[DFT-r2SCAN] KHg2-type SrAl2: unit-cell edge length a = 4.805 angstrom, unit-cell parameter b = 7.929 angstrom, c lattice constant = 7.905 angstrom, mass density = 3.123 g/cm3, mean nearest-neighbour distance = 2.930 angstrom [experimental value: a = 4.801, b = 7.905, c = 7.974 Å (diffraction, on the paper's own axes), density 3.12 g/cm³ (orthorhombic)]
[PET-OMAD-S (machine-learned potential)] hexagonal CaRh3SiGe (space group P-6m2, #187): frequency of the lowest Γ-point optical mode (negative values denote imaginary frequencies) = 82.35 1/cm
[DFT-r2SCAN] orthorhombic MoGa (space group Cmcm, #63): V/N = 15.0 Å³/atom
[BLYP] Li3Tl2Br5 (space group C2/m): theoretical VBM–CBM gap = 3.20 eV
[DFT-PBEsol] monoclinic Ag2GaAl2 (space group P2/m, #10): frequency of the lowest Γ-point optical mode (negative values denote imaginary frequencies) = -47.10 1/cm
[PET-OMAD-S (machine-learned potential)] NaNbSe2 (space group P63/mmc) (remark: without LO-TO splitting): ω_max(Γ) = 304 1/cm
[Hartree-Fock+SOC] OsGa3 (space group P42/mnm), +2.4% biaxial strain in the (001) plane: theoretical lowest direct bandgap = 6.004 eV
[DFT-PBEsol] orthorhombic WP, +4.5% biaxial strain parallel to (001): D(E) averaged from about 0.2 eV below to about 0.2 eV above EF = 0.489 states/eV per atom, energy relative to the unstrained structure = 52.84 meV/atom, average in-plane stress (tensile positive) = 11.86 GPa
[DFT (LDA)] tetragonal Zn4SSe2Te (space group I-42m, #121), under uniaxial strain of -2% in the [001] direction: energy relative to the unstrained structure = 1.560 meV/atom, uniaxial tensile stress (negative in compression) = -1.018 GPa
[BLYP] FeCo3Al2 (space group P4/mmm): D(E) averaged from about 0.4 eV below to about 0.4 eV above EF = 0.529 states/eV per atom, degree of spin polarisation around EF = -16.82 %, largest atomic spin magnetic moment = 2.758 μ_B
[DFT-PBEsol] tetragonal RhPd5 (space group P4/mmm, #123), -3% biaxial strain parallel to (100): D(E) averaged from about 0.2 eV below to about 0.2 eV above EF = 1.828 states/eV per atom, energy relative to the unstrained structure = 24.33 meV/atom, average in-plane stress (tensile positive) = -8.824 GPa
[HISS+SOC] cubic Ca6SnSe2S6 (space group Fm-3m, #225) (remark: without LO-TO splitting): ω_max(Γ) = 303 1/cm